Calculated properties

compound & symmetry & case & theory & result & lab value \\
\hline
Pd2AuZn3 & P4/mmm & - & PET-OMAD-S (machine-learned potential) & minimum optical phonon frequency ω$_{min}$ at the Γ point (imaginary modes negative) 61.24 cm-1 & - \\
rhombohedral LaAlO3 & R-3c & +2.4% biaxial strain in the (10-10) plane & r²SCAN & volume per atom 11.2 A^3/atom & unstrained LaAlO3 (R-3c): volume = 11.05 Å³/atom (diffraction) \\
InGaZnO4 & R3m & -1% biaxial strain in the (11-20) plane & MACE-MPA-0 (machine-learned potential) & volume per atom 12.1 A^3/atom & - \\
ordered K$_{0.5}$Na$_{0.5}$ZrO$_{3}$ & Cm, monoclinic & - & PBEsol & ε$_{∞}$ (isotropic average) 3.864; isotropically averaged refractive index n(λ → ∞) 1.966 & - \\